Simulation summary

DFT (PBEsol) run on Au₃NbS₂SeTe (Cm) finished: polycrystalline longitudinal sound velocity = 2.959 km s⁻¹, v_t (polycrystal) = 1.650 km s⁻¹, θ_D from elastic constants = 183.8 K
hybrid DFT (HSE06) run on As₂Ga₄GeSe (I-42m) finished: calculated bandgap energy = 1.19 eV
MACE-MPA-0 (machine-learned potential) run on LaO₂Y (R-3m) finished: lowest optical phonon frequency at Γ (imaginary shown as negative) = 89.90 cm⁻¹
hybrid DFT (HSE06) run on SeTe₅Zn₆ (Pmm2) finished: calculated bandgap energy = 1.96 eV
DFT (PBEsol) run on BaIn₃Mg (I4mm) finished: volume per atom = 28.6 A^3/atom
hybrid DFT (HSE06) run on NbVW₂ (F-43m) finished: E_form = -0.05 eV atom⁻¹
PET-OMat-S (machine-learned potential) run on AlIrTiZn (F-43m) finished: bulk modulus K = 166 GPa
GLLB-SC run on MgZn3STe2Se (Pmm2) finished: calculated bandgap energy = 2.05 eV
DFT (PBEsol) run on BaFLiS (P4/nmm) finished: bulk modulus K = 49 GPa
revTPSS run on AuTa₃ (Cmmm) finished: volume per atom = 17.4 A^3/atom; vs expt.: AuTa3 (Pm-3n): volume = 17.78 Å³/atom (diffraction)
BEEF-vdW run on Cd4Bi (P-3m1) finished: E_form = 0.05 eV atom⁻¹
DFT (PBEsol) run on Ba₂Lu₄O₉Sr (R3) finished: volume per atom = 15.5 A^3/atom